{"formula": "Sb6STe8", "case": "neutral Sb vacancy (site 3 of 3) in a sheet, 30-atom cell", "xc": "LDA", "computed max. energy gap near E_F [eV]": 0.819, "computed energy gap between occupied and unoccupied states [eV]": 0.000}
{"formula": "zirconium disulfide", "case": "sheet", "xc": "PBEsol", "computed max. energy gap near E_F [eV]": 1.040, "computed energy gap between occupied and unoccupied states [eV]": 1.040}
{"formula": "scandium niobate", "sg": "No. 30", "xc": "N12-SX", "computed max. energy gap near E_F [eV]": 5.079, "computed energy gap between occupied and unoccupied states [eV]": 5.079, "observed": "ScNbO4 (monoclinic wolframite-type, P2/c): band gap = 4.8 eV (powder, UV-vis diffuse reflectance)"}
{"formula": "TiSn₃S₆Se₂", "sg": "No. 166", "case": "neutral sulfur vacancy defect (Vac_S), calculated in a cell of 24 atoms", "xc": "HSE06", "computed max. energy gap near E_F [eV]": 0.473, "computed energy gap between occupied and unoccupied states [eV]": 0.473}
{"formula": "Li₂₀Ga₄SeS₁₅", "sg": "No. 8", "xc": "r2SCAN+SOC", "computed max. energy gap near E_F [eV]": 3.285, "computed energy gap between occupied and unoccupied states [eV]": 3.285}
{"formula": "MgZnGa₂Al₂O₈", "sg": "No. 44", "xc": "WC", "computed max. energy gap near E_F [eV]": 3.495, "computed energy gap between occupied and unoccupied states [eV]": 3.495}
{"formula": "GeBi4Se7", "sg": "P-3m1", "case": "Zn substituting for Bi (site 2 of 2), 1 in 12", "xc": "r2SCAN+rVV10", "computed max. energy gap near E_F [eV]": 0.610, "computed energy gap between occupied and unoccupied states [eV]": 0.000}
{"formula": "GaAl₅P₅As", "sg": "No. 6", "case": "tellurium atom occupying a phosphorus lattice site (Te_P) (site 1 of 5), 1/10 substitution", "xc": "PBEsol", "computed max. energy gap near E_F [eV]": 1.003, "computed energy gap between occupied and unoccupied states [eV]": 0.000}
{"formula": "LaY5N6", "sg": "C2/m", "case": "Sr substituting for Y (site 2 of 3), 1 in 20", "xc": "vdW-DF2", "computed max. energy gap near E_F [eV]": 0.565, "computed energy gap between occupied and unoccupied states [eV]": 0.000}
{"formula": "SrLaPSe", "sg": "No. 160", "case": "neutral phosphorus vacancy defect (Vac_P), calculated in a cell of 28 atoms", "xc": "r2SCANh", "remark": "doubtful: the k-mesh, or the interpolation on it, may be too coarse", "computed max. energy gap near E_F [eV]": 1.480, "total spin moment m_s of the cell [μB]": 1}
{"formula": "Cd₄Hg₂S₅Te", "sg": "No. 21", "case": "neutral tellurium on the sulfur site (Te_S) (site 1 of 3), calculated in a cell of 24 atoms", "xc": "DD-r2SCANH", "computed max. energy gap near E_F [eV]": 1.353, "computed energy gap between occupied and unoccupied states [eV]": 1.353}
{"formula": "Bi₂InSb₃Te₉", "sg": "No. 156", "case": "neutral interstitial fluorine (Fᵢ), calculated in a cell of 45 atoms", "xc": "HSE06+D3(BJ)", "computed max. energy gap near E_F [eV]": 0.287, "computed energy gap between occupied and unoccupied states [eV]": 0.000, "largest atomic spin magnetic moment [μB]": 0.221}
{"formula": "Cd₃Zn₃S₄Te₂", "sg": "No. 156", "case": "antimony atom occupying a tellurium lattice site (Sb_Te) (site 2 of 2), 1/8 substitution", "xc": "DSH", "remark": "doubtful", "computed max. energy gap near E_F [eV]": 0.654, "total spin moment m_s of the cell [μB]": 0.000, "largest atomic spin magnetic moment [μB]": 0.000}
{"formula": "Zr₂TiS₆", "sg": "No. 164", "case": "neutral interstitial copper (Cuᵢ), calculated in a cell of 36 atoms", "xc": "r2SCAN+D3(BJ)", "computed max. energy gap near E_F [eV]": 0.594, "computed energy gap between occupied and unoccupied states [eV]": 0.000}
{"formula": "BaVO₃Cl", "sg": "No. 62", "case": "fluorine atom occupying an oxygen lattice site (F_O) (2-fold site), 1/24 substitution", "xc": "r2SCAN", "remark": "doubtful", "computed max. energy gap near E_F [eV]": 1.912}
{"formula": "CsSiTe₃", "sg": "No. 9", "xc": "DD-r2SCANH", "computed max. energy gap near E_F [eV]": 2.532, "computed energy gap between occupied and unoccupied states [eV]": 2.532}